formula	space group	case	theory	calculated band gap [eV]	experiment
ScY2AlO6	R3	-	HSE06 hybrid DFT	6.38	-
K4HgCS	R3m	-	HSE06 hybrid DFT	0.85	-
ordered CsSnCl1.5Br1.5	Pmm2	under biaxial strain of -2.4% in the (001) plane	MS2	0.64	unstrained CsSnCl1.5Br1.5 (alloy, Pm-3m): band gap 2.26 eV (diffuse reflectance)
ordered Ga0.6Al0.4As0.2Sb0.8	Imm2	shear strain of +2.25% between the [100] and [001] directions	PBE0	1.59	-
ordered Ga0.5Al0.5As0.5Sb0.5	P3m1	-0.8% axial strain in the [0001] direction	GW (G₀W₀@PBE)	0.77	-
PbGeO3	R32	-	PBE+D3	0.99	PbGeO3 (phase not stated): optical gap 3.94 eV (powder, nanostructure, flower-like microstructures of nanorods 100-300 nm wide, optical absorption edge)
ordered Ge0.75Si0.25O2	R-3	-	HSE06@PBE	3.47	-
Sc2O3	R-3	-	HSEsol	5.90	Sc2O3 (Ia-3): optical gap 5.65 eV (polycrystal, Tauc analysis of the UV absorption edge)
SiO2	I41/amd	-	DFT-LDA	6.01	SiO2 (amorphous, fused silica): band gap 9.0 eV (298 K)
Rb2CuSbCl6	P-3m1	at 6 GPa	TASK	2.20	-
Lu2CdSe4	Fd-3m	+1.5% biaxial strain in the (110) plane	PBE+D3(BJ)	0.50	-
FeSbI	Pmn21	-	HSE06 hybrid DFT	0.98	-
Sc6InSnC2	Fm-3m	under uniaxial strain of +2% in the [110] direction, other dimensions fixed	DFT (PBE)	0.00	-
CaPbTi2O6	P4mm	+1.5% uniaxial strain along [110], other dimensions held	DFT (PBE)	1.82	-
Sr2InNbO6	Fm-3m	-	HSE06@PBE	5.71	-
PbTiO3	Pm-3m	at 5 GPa	DFT (PBEsol)	1.53	-
ordered NaTa0.5Nb0.5O3	P4/m	under biaxial strain of +1% in the (001) plane	DFT (PBE)	1.91	-
B2 AgBr	-	-	HSE06 hybrid DFT	1.33	AgBr (Fm-3m): band gap 2.68 eV (0 K, indirect)
TiSnZrSe6	Cm	-	PBE+D3(BJ)	0.00	-
ZnGeN2	P-6m2	-	DFT (PBEsol)	0.00	ZnGeN2 (Pna21): band gap 3.2 eV (powder, diffuse reflectance at room temperature)
WVS2Te2	P3m1	-	DFT (PBE)	0.00	-
Mg3Cd	Pm-3m	-	DFT-LDA	0.00	-
ordered In0.25Ga0.75Se0.5S0.5	P3m1	at 1.5 GPa	HSE06@PBE	1.75	-
HfMoN2	P-6m2	at 6 GPa	DFT (PBE)	0.00	-
WVSe4	Cmmm	-	HSE06 hybrid DFT	0.00	-
Y3GaN4	Cmmm	cell parameters taken from Y3InN4	HSE06@PBE	1.77	-
alpha-BeO	-	-	GW (G₀W₀@PBE)	10.37	band gap 10.59 eV (ground-state structure, not zinc-blende)
HfSiO4	P-4m2	at 20 GPa	SCAN	3.31	HfSiO4 (amorphous) at ambient pressure: band gap 6.0 eV
ordered ZnTe0.5S0.5	Cm	-	rev-vdW-DF2	1.26	ZnTe0.5S0.5 (alloy): band gap 2.36 eV
ordered W0.25Mo0.75S0.25Te1.75	P3m1	-	r2SCAN+rVV10	0.00	-
ordered GaP0.5As0.5	P3m1	cell parameters taken from Al2PAs	GLLB-SC	1.50	unstrained GaP0.5As0.5 (alloy, F-43m): band gap 2.05 eV
NiO	-	sheet, on the lattice of SnO	LDA+U	0.00	-